Formula, Symmetry, System, Functional, Remark, Result, experiment
Ti8SiGeC4S2, No. 44, at 4 GPa, WC, -, density of electronic states g(E) within roughly 0.4 eV on either side of the Fermi level 0.356 states/eV per atom, -
VSeS, R-3m, on the lattice of TaSeS, r2SCAN+D3(BJ), -, density of electronic states g(E) within roughly 0.4 eV on either side of the Fermi level 0.593 states/eV per atom; spin polarization P close to the Fermi level 86.60 %; largest local magnetic moment (spin contribution) 1.317 μB, -
Zr-Mo-Ga compound Zr4MoGa, No. 124, -, PBEsol, -, density of electronic states g(E) within roughly 0.4 eV on either side of the Fermi level 1.039 states/eV per atom; modulus of rigidity (Hill average) 35.62 GPa; E_Hill 97.37 GPa; elastic stiffness c11 171.1 GPa; elastic stiffness c12 102.9 GPa; elastic stiffness c13 94.30 GPa, -
V2Sn3Se10 (vanadium tin selenide), No. 164, at 8 GPa, r²SCAN, -, density of electronic states g(E) within roughly 0.4 eV on either side of the Fermi level 0.348 states/eV per atom; spin polarization P close to the Fermi level 72.72 %; largest local magnetic moment (spin contribution) 1.529 μB, -
Sn5Ge6C, No. 156, -, r²SCAN, -, density of electronic states g(E) within roughly 0.4 eV on either side of the Fermi level 0.154 states/eV per atom, -
C2H3HgClN, No. 11, -, r2SCAN+rVV10, -, density of electronic states g(E) within roughly 0.4 eV on either side of the Fermi level 0.077 states/eV per atom, -
Mg-La-Pt-In compound MgLaPtIn3, No. 51, -1.5% biaxial strain in the (001) plane, PBEsol, -, density of electronic states g(E) within roughly 0.4 eV on either side of the Fermi level 0.361 states/eV per atom; energy relative to the unstrained structure 5.299 meV atom⁻¹; mean biaxial stress (tension positive) -2.559 GPa, -
Cu4Ni5Ge2Sb, No. 156, -, r²SCAN, "doubtful: the cells may differ in a second way, such as a distortion that only some of them made, so their differences needn't come from the stated change", density of electronic states g(E) within roughly 0.4 eV on either side of the Fermi level 0.465 states/eV per atom, -
Cu-Ir-Al compound CuIrAl10, No. 47, +4.5% shear strain between [010] and [001], PBEsol, -, density of electronic states g(E) within roughly 0.4 eV on either side of the Fermi level 0.340 states/eV per atom; energy relative to the unstrained structure 2.935 meV atom⁻¹; shear stress τ 1.406 GPa, -
Mo2TiSi3C6, No. 156, -, rSCAN, -, density of electronic states g(E) within roughly 0.4 eV on either side of the Fermi level 0.311 states/eV per atom, -
Fe5B2Si, No. 140, +2.4% uniaxial strain along [100], r2SCAN-L, -, density of electronic states g(E) within roughly 0.4 eV on either side of the Fermi level 0.719 states/eV per atom; spin polarization P close to the Fermi level -40.93 %; largest local magnetic moment (spin contribution) 2.357 μB, -
Mn-Pt compound Mn3Pt, No. 115, +1.6% uniaxial strain along [100], PBEsol, -, density of electronic states g(E) within roughly 0.4 eV on either side of the Fermi level 1.079 states/eV per atom; largest local magnetic moment (spin contribution) 2.653 μB; energy relative to the unstrained structure 1.681 meV atom⁻¹; σ_uniaxial (tensile > 0) 2.728 GPa, "unstrained Mn3Pt (phase not stated): ordered moment 3 μB (for Mn, triangular structure, neutron diffraction)"
Al6As3Sb2Bi, No. 12, -, r²SCAN, -, density of electronic states g(E) within roughly 0.4 eV on either side of the Fermi level 0.363 states/eV per atom, -
Cr-Ni-Cu compound Cr2NiCu, No. 123, -, HSE06, -, density of electronic states g(E) within roughly 0.4 eV on either side of the Fermi level 0.647 states/eV per atom; largest local magnetic moment (spin contribution) 3.196 μB, -
CoSr2O3Cl, No. 129, spins alternating (100) planes, r2SCAN+rVV10, "doubtful: the run may have ended in a false, metastable or unconverged electronic or spin state", density of electronic states g(E) within roughly 0.4 eV on either side of the Fermi level 0.444 states/eV per atom; largest local magnetic moment (spin contribution) 2.513 μB, "CoSr2O3Cl (P4/nmm): ordered moment 2.82 μB (for Co, at 3 K, by neutron diffraction, on a powder)"
rocksalt cobalt mononitride, -, -, HSE06, -, density of electronic states g(E) within roughly 0.4 eV on either side of the Fermi level 0.123 states/eV per atom, -
SnTi4Se6Te4, No. 156, on the lattice of Hf4SnSe6Te4, rev-vdW-DF2, -, density of electronic states g(E) within roughly 0.4 eV on either side of the Fermi level 0.605 states/eV per atom, -
W-Ru-Cu-Ni compound W2Ru2Cu3Ni, No. 69, -, HSE06, -, density of electronic states g(E) within roughly 0.4 eV on either side of the Fermi level 0.503 states/eV per atom, -
AuIn2, Pnma, -, PBEsol, -, density of electronic states g(E) within roughly 0.4 eV on either side of the Fermi level 0.382 states/eV per atom, -
Zr-Sc-Zn compound ZrScZn4, No. 186, -, PBEsol, -, density of electronic states g(E) within roughly 0.4 eV on either side of the Fermi level 0.946 states/eV per atom; modulus of rigidity (Hill average) 59.20 GPa; E_Hill 149.5 GPa; elastic stiffness c11 186.3 GPa; elastic stiffness c12 70.69 GPa; elastic stiffness c13 61.22 GPa, -
Ir5NiSi6, C2/m, -, r²SCAN, -, density of electronic states g(E) within roughly 0.4 eV on either side of the Fermi level 0.213 states/eV per atom, -
Cd5SnS2Se4, No. 12, -, PBEsol, -, density of electronic states g(E) within roughly 0.4 eV on either side of the Fermi level 0.100 states/eV per atom, -
Ru-In-Pb compound Ru2In3Pb, No. 51, -, rev-vdW-DF2, -, density of electronic states g(E) within roughly 0.4 eV on either side of the Fermi level 0.592 states/eV per atom, -
Co2Ni3Si10 (cobalt nickel silicide), No. 71, +1.2% biaxial strain in the (001) plane, LDA, -, density of electronic states g(E) within roughly 0.4 eV on either side of the Fermi level 0.190 states/eV per atom, -